Task: estimate the PET-MAD-S 1.6 (machine-learned potential) result for cubic RbOs2O6 (space group Fd-3m, No. 227) (uniaxial strain ε = +1.5% along [001]).
Answer: E_strain 1.749 meV per atom and σ_uniaxial (tensile > 0) 2.568 GPa

Task: estimate the MACE-MPA-0+D3(BJ) (machine-learned potential) result for CdHgBe3Se5 (space group Imm2) (+2.4% uniaxial strain along [100]).
Answer: mean atomic volume 21.3 A^3/atom

Task: estimate the DFT-PBE result for Ti2GeSi3 (space group C222) (-1.2% uniaxial strain along [001]).
Answer: lattice parameter a 4.876 Å, b lattice parameter 8.647 Å, c-axis lattice parameter 8.275 Å, calculated density 4.809 g/cm³, mean distance to the closest neighbouring atom 2.569 Å and shortest Ge nearest-neighbour distance 2.574 Å

Q: What does Stillinger-Weber (force field) give for alpha-gallium nitride ([1-100] axis strained by +2%, remaining dimensions unchanged)?
A: The min. optical phonon freq. at Γ (imag. as negative) is 170.9 cm⁻¹.

Q: What does DFT-PBE give for orthorhombic ordered Ta0.25Nb0.75Bi (space group Pmm2, No. 25)?
A: The lattice parameter a is 3.843 Å, the b lattice parameter is 3.852 Å, the c-axis lattice parameter is 12.53 Å, the calculated density is 11.60 g/cm³, the mean distance to the closest neighbouring atom is 2.884 Å and the shortest Ta nearest-neighbour distance is 2.883 Å.

Q: What does DFT-PBEsol give for orthorhombic WRu3 (space group Pmmm, No. 47) (remark: without LO-TO splitting)?
A: The highest phonon wavenumber at q = 0 (without LO–TO splitting) is 206 cm⁻¹.

Task: estimate the DFT-r2SCAN result for diamond cubic tin.
Answer: mean atomic volume 35.4 A^3/atom
When Sn (Fd-3m) is measured, the volume is 34.19 Å³/atom (diffraction).

Q: What does DFT-PBE give for Pt2NiCu3 (space group P-3m1) (+1% biaxial strain in the (0001) plane)?
A: The lattice parameter a is 2.718 Å, the c-axis lattice parameter is 12.62 Å, the calculated density is 13.15 g/cm³, the mean distance to the closest neighbouring atom is 2.592 Å, the shortest Ni nearest-neighbour distance is 2.642 Å and the maximum distance from Ni to its first-shell neighbors is 2.718 Å.

Task: estimate the DFT-PBE result for trigonal Ga3PAs2 (space group P3m1, No. 156) (at the lattice parameters of Al3PAs2).
Answer: K_0 68 GPa

Task: estimate the DFT-PBE result for Ga3Al2P5 (space group R3m).
Answer: calculated density 3.329 g/cm³, mean distance to the closest neighbouring atom 2.382 Å, lattice parameter a 3.893 Å, c-axis lattice parameter 47.66 Å and average of the 4 shortest interatomic distances from the P site 2.384 Å

Task: estimate the LDA (VWN) result for HfTaTiN3 (space group Imm2).
Answer: density of states N(E) averaged over approximately E_F ± 0.2 eV 0.375 states/eV per atom

Task: estimate the PET-OMat-S (machine-learned potential) result for Ca3SbN (space group Pm-3m) (-2% uniaxial strain along [110]).
Answer: E_strain 3.508 meV per atom and σ_uniaxial (tensile > 0) -2.465 GPa

Task: estimate the DFT-PBE result for orthorhombic InGaAsBi (space group Pmm2, No. 25) (-2.4% (100) biaxial strain) (remark: doubtful).
Answer: density of states N(E) averaged over approximately E_F ± 0.2 eV 0.081 states/eV per atom

Task: estimate the WC result for Na4HgAs2 (space group R-3m).
Answer: m_e* 0.17 m_e

Task: estimate the DFT-r2SCAN result for cubic ordered SrZr0.5Ti0.5O3 (space group Fm-3m, No. 225) (uniaxial strain ε = -2% along [001]).
Answer: E_strain 5.548 meV per atom and σ_uniaxial (tensile > 0) -6.773 GPa

Q: What does Vashishta (force field) give for wurtzite indium phosphide (space group P63mc, No. 186) (under an applied pressure of 1 GPa)?
A: The mean atomic volume is 25.5 A^3/atom.
Experimentally, InP (F-43m) at ambient pressure has a volume of 25.41 Å³/atom (diffraction).

Q: What does DFT-PBEsol give for monoclinic As2FeAlO6 (space group C2/m, No. 12)?
A: The calculated bandgap is 0.00 eV.

Q: What does DFT-PBEsol give for monoclinic CoNi3Si8 (space group C2/m, No. 12) ([010] axis strained by +1%, remaining dimensions unchanged)?
A: The density of states N(E) averaged over approximately E_F ± 0.4 eV is 0.205 states/eV per atom, the E_strain is 1.054 meV per atom and the σ_uniaxial (tensile > 0) is 2.668 GPa.

Q: What does DFT-PBEsol give for trigonal PbSi2C3 (space group P3m1, No. 156) (remark: without LO-TO splitting)?
A: The highest phonon wavenumber at q = 0 (without LO–TO splitting) is 866 cm⁻¹.

Task: estimate the DFT-PBEsol result for a freestanding sheet of carbon (C) (both in-plane lattice constants changed by -2.4%).
Answer: mean distance to the closest neighbouring atom 1.387 Å, out-of-plane distance between the outermost atoms 0.000 Å, shortest C nearest-neighbour distance 1.387 Å and maximum distance from C to its first-shell neighbors 1.387 Å

Task: estimate the r2SCAN+SOC result for hexagonal ordered Si0.5Ge0.5 (space group P63/mmc, No. 194) (remark: doubtful: it includes the strain energy of another functional's geometry).
Answer: total energy with respect to the Pmma structure 454.3 meV per atom

Task: estimate the DFT-PBE result for monoclinic Si2GeO6 (space group C2, No. 5) ([100] axis strained by +1.5%, remaining dimensions unchanged) (remark: doubtful).
Answer: shortest Ge nearest-neighbour distance 1.753 Å and maximum distance from Ge to its first-shell neighbors 1.755 Å

Q: What does DFT-PBE give for monoclinic ordered Ge0.5Si0.5O2 (space group Cm, No. 8) (-2% (100) biaxial strain)?
A: The maximum distance from Si to its first-shell neighbors is 1.652 Å.

Task: estimate the WC result for tetragonal NiAgSi4 (space group P4/mmm, No. 123) (-3% (001) biaxial strain).
Answer: density of states N(E) averaged over approximately E_F ± 0.2 eV 0.391 states/eV per atom